Calculated properties

When TiV₉O₂₅ in P1̄ is calculated with HSE06, the volume is 14.1 A^3/atom. We ran r2SCAN+rVV10 on ThHfO₄ in I4₁/a and found that its volume is 13.3 A^3/atom. We ran r2SCAN+rVV10 on EuAg12Cd11Ga12Te36 in Cm and found that its volume is 32.0 A^3/atom. When CuSbSe in Cm is calculated with r2SCAN, the volume is 26.2 A^3/atom. When Y2Pt3Ga3 in Im-3m is calculated with r2SCAN, the volume is 19.8 A^3/atom. We ran vdW-DF-cx on rhombohedral tungsten disulfide and found that its volume is 17.7 A^3/atom. In experiments on it, the volume is 17.74 Å³/atom (diffraction). We ran PBEsol on ScTa₃C₄ in R3̄m and found that its volume is 11.2 A^3/atom. We ran HSEsol on Ag₃ScSb₂S₆ in R3̄ and found that its volume is 25.0 A^3/atom. We ran r2SCANh on Bi2MgO6 in P42/mnm and found that its volume is 12.5 A^3/atom. When BiZnInOF₆ in P2₁/c is calculated with r2SCAN+rVV10, the volume is 13.1 A^3/atom. When CsSc₃Te₄ in P3̄m1 is calculated with r2SCAN, the volume is 31.1 A^3/atom. When Hf₂Au₄ZnIn in P4/mmm is calculated with r2SCAN, the volume is 18.3 A^3/atom. When Y2BeSi in Amm2 is calculated with r2SCAN, the volume is 21.6 A^3/atom. When Cs₂C₂O₄ (cesium oxalate) in Pbam is calculated with r2SCAN+rVV10, the volume is 18.1 A^3/atom. In the lab, Cs2C2O4 (P21/c) shows a volume of 19.46 Å³/atom (diffraction). When KNa₁₁BiNb₃O₁₆ in Cm is calculated with r2SCANh, the volume is 12.6 A^3/atom. We ran r2SCAN on Ti₆O₇ in P3₁21 and found that its volume is 10.6 A^3/atom. We ran r2SCAN+rVV10 on Th₂TeSe₃ in Pmn2₁ and found that its volume is 26.7 A^3/atom. When Zr4SiCN4 in P3m1 is calculated with r2SCAN, the volume is 11.9 A^3/atom. When Ni₃Ir₂Pt₂ in R3̄m is calculated with r2SCAN, the volume is 13.3 A^3/atom. When ScPdSi in Pnma is calculated with r2SCAN, the volume is 16.5 A^3/atom. We ran r2SCAN on GdGe₃₉SbSe₃₂S₇ in P1 and found that its volume is 25.1 A^3/atom. When Na₈Mg₂In₄SnGeTeSe₄S₁₁ in P1 is calculated with r2SCAN, the volume is 27.5 A^3/atom. When RbSc₃Hf₂N₆ in P6₃/mmc is calculated with r2SCAN, the volume is 12.9 A^3/atom. We ran r2SCAN on TaNb₂C₃ in I4/mmm and found that its volume is 11.2 A^3/atom.